DFT results

| Compound | Symmetry | Case | Functional | Remark | Result | expt. |
|---|---|---|---|---|---|---|
| sodium bismuth telluride (NaBiTe$_{2}$) | I4$_{1}$/amd | - | DFT-PBEsol | - | electron effective mass 0.06 electron masses | - |
| ScInN2 | P4/mmm | +2.4% uniaxial strain along [110] | DFT-PBEsol | without LO-TO splitting | highest zone-center phonon 518 cm⁻¹ | - |
| titanium tin sulfide (TiSnS$_{4}$) | Imma | -1% uniaxial strain along [100] | DFT-PBE | - | longest distance from Ti to its first shell of neighbours 2.499 Å; mean transverse strain 0.203 % | - |
| Sb$_{4}$S$_{3}$Se$_{3}$ | Pm | +1% uniaxial strain along [010], other dimensions held | PBE+D3(BJ) | - | hole mass (harmonic mean over directions) 0.517 m_e; energy relative to the unstrained cell 0.633 meV/atom; uniaxial stress, positive in tension 0.859 GPa | - |
| ZrSi$_{5}$N$_{8}$ | I-4 | - | DFT (LDA) | doubtful: it includes the strain energy of another functional's geometry | formation energy -1.28 eV per atom | - |
| hexagonal lanthanum oxide | P-3m1 | - | DFT-PBEsol | - | volume 15.9 Å³ per atom | La2O3 (Ia-3): volume 18.62 Å³/atom (diffraction) |
| 4H-SiC | P63mc | started as P63mc (form 1) | DFT-r2SCAN | doubtful: it includes the strain energy of another functional's geometry | energy relative to the P-6m2 structure -2095 meV/atom | - |
| ZrSnS$_{2}$Se$_{2}$ | - | isolated sheet, -1.5% biaxial strain in its plane | DFT-HSE06 | doubtful | ionization energy 6.33 eV | - |